zinc-blende GaAs (F-43m), (110) surface, 4.1 Å film by r²SCAN+D3(BJ)+SOC => IP 5.48 eV; vs experiment: ionisation energy 5.47 eV ((110) face, 300 K, photoelectric threshold)
(010)-oriented ordered In0.5Sc0.5N surface (Cm, monoclinic), film thickness 5.3 Å by r²SCAN+D3(BJ)-ATM => IP 4.53 eV
Mg4SiGe (R-3m), (11-20) surface, 9.0 Å film by HSE06@PBE => IP 4.02 eV
TaVO5 (P21/m, monoclinic), 2D form, layer count 2 by r2SCAN meta-GGA => IP 8.94 eV
α-TeI (P-1), sheet, 2 layers by PBE0@PBE => IP 6.24 eV
2H-MoTe2 (P63/mmc, hexagonal), 2D form, layer count 2 by DFT-LDA => IP 5.01 eV; vs experiment: MoTe2 (P63/mmc): ionisation energy 4.9 eV ((0001) face, photoemission)
alpha-quartz GeO2 (P3221), (0001) surface, 5.7 Å film by r2SCAN meta-GGA => IP 8.45 eV
(11-20)-oriented NaNCO surface (R3m, rhombohedral), film thickness 3.5 Å by DFT (PBE) => IP 6.55 eV
(110)-oriented GeS2-II surface, film thickness 11.8 Å by r2SCAN meta-GGA => IP 6.91 eV
MgH4ZnO4, 2D form by rSCAN => IP 4.26 eV
ZrO2, thin film exposing the (010) face, t ≈ 10 Å, outermost O atoms replaced with Se by r2SCAN meta-GGA => IP 6.80 eV
rutile (TiO2), (100) surface plane, film thickness 4.6 Å by DFT (PBE) => IP 7.96 eV; vs experiment: TiO2 (P42/mnm): ionisation energy 7.36 eV (single crystal, (001) face, photoelectron spectroscopy)
(010)-oriented alpha-PbF2 surface (Pnma, orthorhombic), film thickness 5.8 Å by PBE0@PBE => IP 7.59 eV
Ga3Al2Sb5 (I-4m2), (100) surface, 4.4 Å film by PBE+D3(BJ) => IP 4.81 eV
(010)-oriented M'-type LuTaO4 surface, film thickness 5.4 Å by r2SCAN meta-GGA => IP 8.09 eV
SiO2, thin film exposing the (0001) face, ≈9-Å-thick layer by DFT (PBE) => IP 8.37 eV
GeO (P4/nmm), sheet, 1 layer by r²SCAN+rVV10 => IP 5.97 eV
SnBiSbS4, 2D form by PBE+D3(BJ) (remark: doubtful) => IP 6.01 eV
ordered Sn0.5Ge0.5Se2, 2D form by DFT (PBE) => IP 5.81 eV
alpha-SnO (P4/nmm, tetragonal), 2D form, layer count 3 by revPBE+D3(BJ) => IP 4.15 eV; vs experiment: SnO (P4/nmm): ionisation energy 4.65 eV (film, p-type, measured in air, photoelectron spectroscopy in air)
(11-20)-oriented Al2NP surface (P3m1, trigonal), film thickness 5.2 Å by DFT (PBEsol) => IP 5.39 eV
GaAlO3 (R-3), (0001) surface, 17.9 Å film by WC => IP 6.58 eV
HfSnS4 (P2/m, monoclinic), 2D form, layer count 2 by HSE06 hybrid DFT => IP 7.19 eV
(11-20)-oriented Sr2F3Cl surface (R3m, rhombohedral), film thickness 6.3 Å by PBEsol+D3(BJ) => IP 5.81 eV